MgV2O5 (Cmcm): theory against experiment

### Highest zone-center phonon (calculated without LO-TO splitting)
| source | value | notes |
|---|---|---|
| PBEsol+U | 1009 cm⁻¹ | calculated |
| r2SCAN+U | 1023 cm⁻¹ | calculated |
| expt. | 1002 cm⁻¹ | Raman scattering |